Calculated properties

formula & symmetry & case & theory & remark & result & experiment \\
\hline
scandium niobate & #115 & - & DFT-PBE & doubtful & electron effective mass m* 0.64 mₑ & - \\
WAl$_{3}$ & #139 & - & SevenNet-0 (machine-learned potential) & - & softest optical mode frequency at q = 0 (negative if unstable) 99.46 cm-1 & - \\
VFe$_{5}$Sn$_{2}$Ge$_{2}$ & #8 & - & DFT-r2SCAN & doubtful: it includes the strain energy of another functional's geometry & ΔH$_{f}$ 0.03 eV/atom & - \\
ordered Sn$_{0.375}$Ge$_{0.375}$Si$_{0.25}$ & #156 & - & DFT-r2SCAN & - & ΔH$_{f}$ 0.15 eV/atom & - \\
LaLuGa$_{2}$O$_{6}$ & #123 & - & SevenNet-0 (machine-learned potential) & - & ΔH$_{f}$ -2.51 eV/atom & - \\
GaAl$_{2}$N$_{3}$ & #71 & ε_[100] = +0.8%, uniaxial & DFT-PBEsol & - & theoretical E$_{g}$ 2.66 eV & GaAl2N3 (alloy, P63mc): band gap 4.87 eV (film, optical transmittance and reflectance) \\
δ-Pd$_{2}$Al$_{3}$ & #164 & - & DFT-r2SCAN & - & atomic volume 15.9 Å³ per atom & - \\
K2TaNbO6 & Amm2 & - & DFT-r2SCAN & - & a 7.971 Å; b 5.676 Å; unit-cell edge length c 5.687 Å; ρ 5.783 g/cc; average nearest-neighbor distance 2.103 Å & - \\
antiperovskite Co$_{3}$ZnC & - & - & DFT-PBEsol & - & magnetic moment per atom 0.18 Bohr magnetons per atom & - \\
MnFe4Co3 & Cmm2 & - & MACE-MPA-0 (machine-learned potential) & - & ΔH$_{f}$ 0.02 eV/atom & - \\
TiSn3O8 & Cmmm & - & DFT-r2SCAN & - & theoretical E$_{g}$^dir 2.579 eV & - \\
AuInSe$_{2}$ & #156 & - & SevenNet-l3i5 (machine-learned potential) & without LO-TO splitting & highest-frequency Γ mode without LO–TO splitting 177 cm-1 & - \\
wurtzite ZnS & P63mc & started as wurtzite & revTPSS & doubtful: it includes the strain energy of another functional's geometry & ΔE (vs. P63mc phase) 0.21 meV atom⁻¹ & - \\
ordered WGe$_{0.5}$Si$_{1.5}$ & #38 & - & SevenNet-0 (machine-learned potential) & - & ΔH$_{f}$ -0.30 eV/atom & - \\
IrCo$_{3}$Si$_{4}$ & #146 & ε_[0001] = +1%, uniaxial & SevenNet-0 (machine-learned potential) & - & atomic volume 11.7 Å³ per atom & - \\
Zr$_{2}$CN & #123 & ε_[100] = +0.75%, uniaxial & PET-MAD-S 1.6 (machine-learned potential) & - & atomic volume 12.7 Å³ per atom & - \\
ordered Si$_{1.5}$Ge$_{1.5}$N$_{4}$ & #6 & [100]–[010] shear strain: +3% & DFT-PBE & - & average nearest-neighbor distance 1.771 Å; shortest Ge–neighbor distance in the first coordination shell 1.823 Å; largest Ge–ligand distance in the first coordination shell 1.870 Å & - \\
alpha-nickel(II) sulfide & #194 & [11$\bar{2}$0]–[1$\bar{1}$00] shear strain: +3.6% & DFT-PBE & - & average nearest-neighbor distance 2.351 Å; shortest S–neighbor distance in the first coordination shell 2.351 Å; largest S–ligand distance in the first coordination shell 2.407 Å & - \\
yttrium hexaboride & #221 & (111) biaxial strain, ε = +1.5% & DFT-PBEsol & - & DOS near E$_{F}$ (about ±0.2 eV) 0.121 states/eV per atom; strain-induced change in total energy 2.121 meV atom⁻¹; mean in-plane stress (negative in compression) 2.702 GPa & - \\
Mg$_{2}$SnGeO$_{6}$ & #146 & - & DFT-PBE & - & ρ 5.173 g/cc; average nearest-neighbor distance 1.974 Å; a 5.181 Å; unit-cell edge length c 13.92 Å; average distance from the Sn site to its 6 nearest neighbors 2.111 Å & - \\
BaSrCr$_{2}$O$_{6}$ & #225 & - & DFT-PBE & not the ground state & magnetic moment per atom 0.40 Bohr magnetons per atom & - \\
Ni3PO4F3 & R3 & - & PBE+U & - & largest local magnetic moment (spin contribution) 1.810 μB & - \\
MnC₂O₆ & P2₁/c, No. 14 & +2.4% biaxial strain in the (001) plane & r²SCAN+D3(BJ) & - & a 4.820 Å; unit-cell edge length c 7.576 Å; ρ 2.358 g/cc; average nearest-neighbor distance 1.351 Å; shortest O–neighbor distance in the first coordination shell 1.267 Å; largest O–ligand distance in the first coordination shell 1.299 Å & - \\
half-Heusler TiNiSn & F-43m & +2.25% biaxial strain in the (001) plane & DFT (LDA) & without LO-TO splitting & highest-frequency Γ mode without LO–TO splitting 262 cm-1 & unstrained TiNiSn (F-43m): highest zone-centre phonon 255 cm⁻¹ (Raman spectroscopy) \\